First-principles data

PBEsol run on Al2MnB6 (C2/m) finished: mean distance from the Mn site to its 12 nearest neighbours = 2.335 Å
PBEsol run on NiCo2RuSi8 (Cm) finished: density of states within about 0.4 eV of the Fermi level = 0.356 states/eV per atom
PET-OMat-S (machine-learned potential) run on elemental sodium (I4/mmm) finished: bulk modulus = 8 GPa [experimental value: Na (Im-3m): bulk modulus 6.8 GPa (experimental value quoted from Kittel's table)]
MACE-MPA-0 (machine-learned potential) run on ordered Hf0.5Zr0.5O2 (Pc), +2% uniaxial strain along [010] finished: volume = 11.6 Å³ per atom
LDA run on ordered W0.5Mo0.5S2 (P-6m2) finished: bulk modulus = 63 GPa
PBE run on ZrHf4C2N3 (Imm2), +3% biaxial strain in the (001) plane (remark: doubtful) finished: energy relative to the unstrained cell = 34.97 meV/atom
LDA run on ScAgKCsCl6 (P4/nmm) finished: theoretical smallest direct gap = 3.024 eV
LDA run on Ta4GeC3 (P-43m) finished: density of states within about 0.2 eV of the Fermi level = 0.374 states/eV per atom
r²SCAN+rVV10 run on In3GaSe3S (P3m1), -1.5% biaxial strain in the (0001) plane finished: volume = 26.9 Å³ per atom
PET-MAD-S 1.6 (machine-learned potential) run on nickel monoboride (Cmcm), +0.75% uniaxial strain along [001] finished: lowest optical phonon at the zone centre (negative if imaginary) = 186.1 cm⁻¹
PBEsol run on Si5Ge3 (P-43m) finished: mean electron mass = 0.31 electron masses
MEAM (force field) run on CuCo (P6_3/mmc), +1.6% uniaxial strain along [1-100] finished: energy relative to the unstrained cell = 1.696 meV/atom, uniaxial stress, positive in tension = 2.924 GPa